First-principles data

Cs2SiF6 [Fm-3m], +2% biaxial strain in the (111) plane, other dimensions held; evGW0@PBEsol; calculated band-gap energy 11.30 eV
Hf4Ni3 [P6/mmm, #191]; PBEsol+DMFT; calculated band-gap energy 0.00 eV
GaBPAs [R3m], +1.2% biaxial strain in the (0001) plane; optB88-vdW; calculated band-gap energy 0.94 eV
fluorite-type strontium chloride; vdW-DF3-opt1; calculated band-gap energy 5.20 eV; vs experiment: band gap 7.5 eV (Cl K and L2)
C6H18N8O6Se2 [P-1]; DD-PBE0; calculated band-gap energy 5.26 eV
Pd4InSn2Sb [Pmm2, #25], in the unit cell of Ni4InSn2Sb; hybrid DFT (HSE06); calculated band-gap energy 0.00 eV
Ti2Ru2CoCuAl2 [P-4m2], P-4m2 order with 33% unlike pairs; AM05; calculated band-gap energy 0.00 eV
Pb3O2Br2 [C2/m, #12]; hybrid DFT (HSE06); calculated band-gap energy 2.22 eV
Hf4CAs [I41md]; MS0; calculated band-gap energy 0.00 eV
WCoNi6 [P4/mmm, #123]; hybrid DFT (HSE06); calculated band-gap energy 0.00 eV
NaCl-type neptunium arsenide; DFT-LDA; calculated band-gap energy 0.00 eV
HZn2PO5 [P-1]; HSE06@PBE; calculated band-gap energy 5.37 eV
VGe [P2_13, #198]; DFT (r2SCAN); calculated band-gap energy 0.00 eV
RbKHgSb [P6_3mc, #186]; MS-B86bl; calculated band-gap energy 0.00 eV
calcium pyrotantalate (Ca2Ta2O7) [Fd-3m, #227], uniaxial [111] strain of +0.8%; DFT (r2SCAN); calculated band-gap energy 2.70 eV
PrPtPdIn [P6_3mc, #186]; DFT-LDA; calculated band-gap energy 0.00 eV